DFT results

crystal, symmetry, theory, remark, volume per atom [Å³/atom], measured
U2SbAsSe2, P2_1/m, PBEsol, -, 22.2, -
Al3GaInSb5, Imm2, r2SCAN, -, 30.4, -
Sn2MnO2Cl2, C2/m, r2SCAN+rVV10, not the ground state, 20.0, -
Ni3CoFe, I4mm, EAM (force field), -, 11.1, -
Bi2ScS4Cl, C2/m, HSE06, -, 24.9, -
PdPt5CoAl2, Fmm2, PBEsol, -, 14.0, -
Ni3AlTe4, I-42m, PET-OMat-S (machine-learned potential), -, 24.9, -
In2Ag2STe3, C2, vdW-DF2, -, 35.4, -
SnAu2SrBa, C2, r2SCAN, -, 29.0, -
Ga4Se3Te3, Cm, HSE06, -, 29.3, -
In3Rh3Nb3LiNa2, Imm2, r2SCAN, -, 16.6, -
ScPd4Ga2Al, R-3m, PBEsol, -, 14.9, -
Pd4Rh, R-3m, r2SCAN+rVV10, -, 14.5, -
Hf8Co4Cu3Rh, I4/mmm, r2SCAN, -, 16.3, -
Zn3Zr2, P4/mbm, PBEsol, -, 17.3, -
Sc2Bi5YO12, P1, SevenNet-0 (machine-learned potential), -, 15.9, -
Y2CrCo2Al, C2/m, PET-OMat-S (machine-learned potential), -, 16.9, -
Ga2CdZnBa, C2, PET-OMAD-S (machine-learned potential), -, 22.7, -
Na2ZnFeF6, Amm2, PBEsol, -, 11.5, -
Hf3Sc2N4, P-3m1, PET-OMAD-S (machine-learned potential), -, 12.5, -
Bi4Li4SeS3, Cm, SOGGA, -, 23.7, -
β-YbLaS3, -, SOGGA, -, 22.6, volume = 23.58 Å³/atom (diffraction)
MgCaTeSO8, P3m1, r2SCAN, -, 13.9, -
Zr6Hf3N, Cmc2_1, SevenNet-0 (machine-learned potential), -, 21.4, -
AgSn, P63/mmc, PBEsol, -, 22.5, -
Sr2Sb2O2S3, C2/m, PBEsol, -, 21.3, -
Ga5Cu2Ba, C2/m, HSE06, -, 19.0, -
FeNbP, Pnma, LDA, -, 12.3, -
Ta2Si, I4/mcm, PBEsol, -, 15.8, -
MoW2Ta3, P3m1, r2SCAN, -, 16.7, -
SnZnCs2Te3Se, Cm, GAM, -, 41.6, -
Sr2TaNO3, Cmcm, r2SCAN, -, 14.8, -